WC-type vanadium nitride / PBEsol / density of states within about 0.4 eV of the Fermi level 0.234 states/eV per atom / Drude plasma energy (mean over directions) 1.760 eV / Drude plasma energy (in the basal plane) 1.806 eV / Drude plasma energy (along c) 1.664 eV / resistivity times mean free path, ρλ (mean over directions) 47.95 10⁻¹⁶ Ω m² / resistivity times mean free path, ρλ (in the basal plane) 44.82 10⁻¹⁶ Ω m² [measured: VN (Fm-3m): plasma energy 8.04 eV (film, 295 K, Drude-Lorentz fit to published optical spectra), plasma energy 6.4 eV (film, 300 nm, spectroscopic ellipsometry)]
MnP-type nickel monosilicide (Pnma, no. 62), +2% uniaxial deformation along [100] / PBEsol / calculated band gap 0.00 eV [measured: unstrained NiSi (Pnma): band gap 0 eV (a metal, no gap)]
tetragonal CdIn₂SiN₄ (I-42m, no. 121), under 10 GPa pressure / DSH / calculated band gap 2.08 eV
trigonal sulfur (P3₂21, no. 154), under uniaxial strain of +1.5% in the [0001] direction, other dimensions fixed / r2SCAN+D3(BJ) (remark: without LO-TO splitting) / highest zone-center phonon 503 cm-1 [measured: unstrained S (orthorhombic (rhombic), Fddd): highest zone-centre phonon 477 cm⁻¹ (100 K, Raman-active Ag internal mode, Raman scattering)]
tetragonal Nb₂CrZn (P4/mmm, no. 123) / r2SCAN (remark: doubtful) / mean Fermi velocity 3.589 10⁵ m/s
SnGe5 (P3m1), at 4.5 GPa / r2SCAN / lattice constant a 4.039 Å / lattice constant c 9.924 Å / density 5.708 g/cm³ / mean distance to the nearest neighbour 2.438 Å / shortest distance from Sn to its first shell of neighbours 2.530 Å / longest distance from Sn to its first shell of neighbours 2.594 Å
orthorhombic K₂CaH₃F (Immm, no. 71), under biaxial strain of +1% in the (001) plane / HSE06 / calculated band gap 4.42 eV
tetragonal BaTaNO₂ (P4mm, no. 99) / r2SCAN / volume 14.3 Å³/atom
rhombohedral boron nitride / PBEsol on HSE06 bands + spin-orbit coupling / electron mobility at 300 K (mean over directions) 257.8 cm²/(V s) / electron mobility at 300 K (in the basal plane) 304.1 cm²/(V s) / electron mobility at 300 K (along c) 165.3 cm²/(V s) / hole mobility at 300 K (mean over directions) 144.7 cm²/(V s) / hole mobility at 300 K (in the basal plane) 203.4 cm²/(V s) / hole mobility at 300 K (along c) 27.41 cm²/(V s) [measured: BN (cubic, F-43m): electron mobility 200 cm²/(V s) (300 K), hole mobility 500 cm²/(V s) (300 K, p-type, acceptor concentration 5e18 cm-3), hole mobility 500 cm²/(V s) (5e+18 carriers per cm³, Hall mobility, p-type), hole mobility 500 cm²/(V s) (300 K); BN (zincblende, F-43m): electron mobility 200 cm²/(V s) (n-type, highest achieved, donor density 6e16 cm-3)]
rhombohedral magnesium metastannate (R-3c, no. 167) / PBEsol / density 5.507 g/cm³ / mean distance to the nearest neighbour 1.981 Å / lattice constant a 5.373 Å / lattice constant c 13.82 Å / mean distance from the Mg site to its 3 nearest neighbours 1.960 Å
Sn3Si2 (I41/amd) / GFN1-xTB (tight binding) (remark: without LO-TO splitting) / highest zone-center phonon 423 cm-1
rhombohedral Li₄SrSb₂ (R-3m, no. 166) / BEEF-vdW / calculated band gap 0.71 eV
tetragonal YCuGa₅ (P4/mmm, no. 123) / HSE06 / formation energy -0.35 eV/atom
tetragonal ScRhAu₂ (P4/mmm, no. 123) / LDA (remark: without LO-TO splitting) / highest zone-center phonon 237 cm-1
Sn5S2Se3 (Immm) / PET-OMat-S (machine-learned potential) / volume 26.7 Å³/atom
Na2HfF6 (P-31m) / r2SCAN / lowest optical phonon at the zone centre (negative if imaginary) 85.48 cm⁻¹ / mean electronic relative permittivity 2.005 / long-wavelength refractive index (mean over directions) 1.416 / birefringence (extraordinary less ordinary index) 0.004
tetragonal NbAuAl (I4mm, no. 107) / PBEsol / longitudinal speed of sound in a polycrystal 4.857 km/s / transverse speed of sound in a polycrystal 2.423 km/s / elastic Debye temperature 319.2 K
anti-CdI2-type Ti2O (P-3m1), +2% uniaxial strain along [1-100], other dimensions held / r2SCAN / density of states within about 0.2 eV of the Fermi level 0.329 states/eV per atom / mean Fermi velocity 4.164 10⁵ m/s / energy relative to the unstrained cell 5.240 meV/atom / uniaxial stress, positive in tension 6.803 GPa
rhombohedral Hf₂Cr₃Mn (R-3m, no. 166), +2.4% uniaxial deformation along [11-20] / r2SCAN+rVV10 / volume 14.4 Å³/atom
cubic Sr₄In₆O₁₂Te (I-43m, no. 217) / HSE06 / calculated band gap 2.13 eV
orthorhombic BaMgGa₃ (F222, no. 22) / PBEsol (remark: doubtful: it relaxed to a cell whose proportions differ from the given one's by over 8%) / density of states within about 0.4 eV of the Fermi level 0.364 states/eV per atom
tetragonal Na₂InGaSe₄ (I-4, no. 82) / HSE06 (remark: doubtful: it includes the strain energy of another functional's geometry) / energy of mixing from NaGaSe2 and NaInSe2 in the I-42d structure 1.591 meV/atom
cubic MgNbRuIr (F-43m, no. 216) / LDA / volume 14.8 Å³/atom
monoclinic Ag₂Ga₂SSe₃ (C2, no. 5) / N12 / volume 23.6 Å³/atom
RhCu2Zn3 (P4/mmm) / MACE-MPA-0 (machine-learned potential) / lowest optical phonon at the zone centre (negative if imaginary) 95.95 cm⁻¹
YPt5 (F-43m), on the lattice of YAu5 / HSE06 / density of states within about 0.2 eV of the Fermi level 0.618 states/eV per atom
RbTlSiSe3 (P1) / r2SCAN / hole mass (harmonic mean over directions) 1.353 m_e / highest zone-centre vibration of the computed cell 463.0 cm⁻¹ / energy of mixing from Tl2SiSe3 and Rb2SiSe3 in the P-1 structure -3.090 meV/atom
CuBS2 (I-42d), +1% biaxial strain in the (110) plane / PET-OMat-S (machine-learned potential) / energy relative to the unstrained cell 2.017 meV/atom / mean in-plane stress, positive in tension 2.283 GPa
α-Sr₂VO₄ (I4/mmm, no. 139), under biaxial strain of +1% in the (001) plane / r2SCAN+SOC / density of states within about 0.2 eV of the Fermi level 0.329 states/eV per atom / largest spin moment on one atom 0.993 μB / largest orbital moment on one atom, in size 0.029 μB
rhombohedral Zn₅S₂SeTe₂ (R3m, no. 160), +1% uniaxial deformation along [1-100] / r2SCAN / energy relative to the unstrained cell 0.577 meV/atom / uniaxial stress, positive in tension 0.780 GPa
rhombohedral SrThCl₆ (R-3, no. 148) / RS-DDH / calculated smallest direct gap 8.252 eV
Ag2AlInSeS3 (P1) / HSE06 / mean distance from Al to its 4 nearest neighbours 2.297 Å